{"compound": "NaNCO", "space_group": "R3m", "system": "(0001) in-plane biaxial strain of +0.75%", "measured": "unstrained NaNCO (R3m): volume = 13.93 Å³/atom (diffraction)", "method": "MACE-MPA-0 (machine-learned potential)", "volume [Å³ per atom]": 15.2}
{"compound": "CaZnSe2", "space_group": "P3m1", "method": "rSCAN", "volume [Å³ per atom]": 28.6}
{"compound": "rock-salt potassium fluoride", "measured": "volume = 19.11 Å³/atom (diffraction)", "method": "PBE+D3(BJ)", "volume [Å³ per atom]": 19.2}
{"compound": "layered LiRhO2", "space_group": "R-3m", "system": "(0001) in-plane biaxial strain of -2%", "method": "PET-OMAD-S (machine-learned potential)", "volume [Å³ per atom]": 9.1}
{"compound": "elpasolite Cs2NaYBr6", "space_group": "Fm-3m", "measured": "volume = 36.12 Å³/atom (diffraction)", "method": "PET-OMAD-S (machine-learned potential)", "volume [Å³ per atom]": 35.4}
{"compound": "CaPd2As2", "space_group": "I4/mmm", "method": "vdW-DF", "volume [Å³ per atom]": 20.9}
{"compound": "TiP-type zirconium monoarsenide", "measured": "volume = 20.16 Å³/atom (diffraction)", "method": "DFT-LDA", "volume [Å³ per atom]": 19.7}
{"compound": "Ti2GaC MAX phase", "method": "DFT (PBEsol)", "volume [Å³ per atom]": 13.3}
{"compound": "rock-salt caesium fluoride", "system": "(001) in-plane biaxial strain of -2%", "measured": "unstrained CsF (Fm-3m): volume = 27.11 Å³/atom (diffraction)", "method": "PET-OMAD-S (machine-learned potential)", "volume [Å³ per atom]": 25.6}
{"compound": "anatase-type zirconium oxide", "measured": "ZrO2 (P21/c): volume = 11.72 Å³/atom (diffraction)", "method": "PET-OMAD-S (machine-learned potential)", "volume [Å³ per atom]": 14.2}
{"compound": "L10 PtCd", "method": "SevenNet-l3i5 (machine-learned potential)", "volume [Å³ per atom]": 17.6}
{"compound": "NaIn", "space_group": "Fd-3m", "system": "(001) in-plane biaxial strain of +1.2%", "measured": "unstrained NaIn (Fd-3m): volume = 24.63 Å³/atom (diffraction)", "method": "DFT (r2SCAN)", "volume [Å³ per atom]": 24.9}
{"compound": "InAl3P4", "space_group": "R3m", "method": "rSCAN", "volume [Å³ per atom]": 21.7}
{"compound": "ruarsite (RuAsS)", "space_group": "P2_1/c", "method": "DFT (PBEsol)", "volume [Å³ per atom]": 15.9}
{"compound": "Si2GeSn", "space_group": "Fmm2", "system": "[010] axis strained uniaxially by -0.5%", "method": "DFT (r2SCAN)", "volume [Å³ per atom]": 25.3}
{"compound": "rock-salt magnesium monoxide", "system": "(110) in-plane biaxial strain of +1%", "measured": "unstrained MgO (Fm-3m): volume = 9.28 Å³/atom (77 K, diffraction)", "method": "PBE+D3", "remark": "doubtful", "volume [Å³ per atom]": 9.5}